Computed values

## EuPO4 (space group P21/c)
LDA results
total magnetic moment per atom: 1.00 μB/atom

## monoclinic EuGeK$_{2}$Se$_{5}$ (space group P2$_{1}$/c, no. 14)
B3LYP results
total magnetic moment per atom: 0.78 μB/atom

## tetragonal B$_{3}$Cr$_{5}$ (space group I4/mcm, no. 140)
MS2 results
total magnetic moment per atom: 0.00 μB/atom

## L12 Mn3Ir (space group Pm-3m)
AM05 results
total magnetic moment per atom: 0.26 μB/atom

## garnet-type Al$_{2}$Co$_{3}$O$_{12}$Si$_{3}$
vdW-DF3-opt2 results
remark: in its own antiferromagnetic order
total magnetic moment per atom: 0.00 μB/atom

## C15 Rh$_{2}$Sm
AM05 results
remark: 4f moments left out
total magnetic moment per atom: 0.00 μB/atom
experiment: saturation moment per atom = 0.11 μB (polycrystal, 2 K, vibrating sample magnetometry at 5 T)

## TaNi3 (space group P21/m)
revTPSS results
total magnetic moment per atom: 0.00 μB/atom

## Mn5Si3-type Si$_{3}$Ti$_{5}$
r2SCAN+rVV10 results
total magnetic moment per atom: 0.00 μB/atom

## C15 V$_{2}$Zr (space group Fd$\bar{3}$m, no. 227)
LDA results
total magnetic moment per atom: 0.00 μB/atom

## spinel Cr$_{2}$S$_{4}$Zn
r2SCAN-L results
remark: in its own antiferromagnetic order
total magnetic moment per atom: 0.00 μB/atom
experiment: saturation moment per atom = 0.8571 μB (single crystal, in a saturating field, 1.5 K, pulsed-field magnetisation)

## rhombohedral CrO$_{2}$Pd (space group R$\bar{3}$m, no. 166)
RPBE results
remark: in its own antiferromagnetic order
total magnetic moment per atom: 0.00 μB/atom

## huntite-type B$_{4}$Fe$_{3}$GdO$_{12}$
B3LYP results
remark: in its own antiferromagnetic order
total magnetic moment per atom: 0.00 μB/atom

## Ti2Ga (space group P63/mmc)
AM05 results
total magnetic moment per atom: 0.00 μB/atom

## orthorhombic Rh$_{2}$Si (space group Pnma, no. 62)
revTPSS results
total magnetic moment per atom: 0.00 μB/atom

## Ce3Al (space group P63/mmc)
LAK results
remark: in its own antiferromagnetic order
total magnetic moment per atom: 0.00 μB/atom

## B27 BFe
vdW-DF-cx results
total magnetic moment per atom: 0.56 μB/atom
experiment: saturation moment per atom = 0.549 μB (powder, magnetometry)

## perovskite YTiO3 (space group Pnma)
LAK results
total magnetic moment per atom: 0.20 μB/atom
experiment: net moment = 0.168 μB/atom (in a field of 7 T along the easy axis, at 5 K, by SQUID magnetometry, on a single crystal)

## ScRh3 (space group Pm-3m)
revPBE results
total magnetic moment per atom: 0.00 μB/atom

## CrSi (space group P213)
PBEsol results
total magnetic moment per atom: 0.00 μB/atom

## CdI2-type Br$_{2}$Co
r2SCAN+rVV10 results
remark: in its own antiferromagnetic order
total magnetic moment per atom: 0.00 μB/atom

## A15 Nb3Sn (space group Pm-3n)
r2SCAN results
total magnetic moment per atom: 0.13 μB/atom

## cubic Laves phase Co$_{2}$Zr
revPBE results
total magnetic moment per atom: 0.36 μB/atom

## cubic Fe$_{4}$P$_{12}$Pr (space group Im$\bar{3}$, no. 204)
BEEF-vdW results
remark: 4f moments left out
total magnetic moment per atom: 0.00 μB/atom

## γ′-AlNi$_{3}$ (space group Pm$\bar{3}$m, no. 221)
LAK results
total magnetic moment per atom: 0.27 μB/atom
experiment: saturation moment per atom = 0.0575 μB (L12)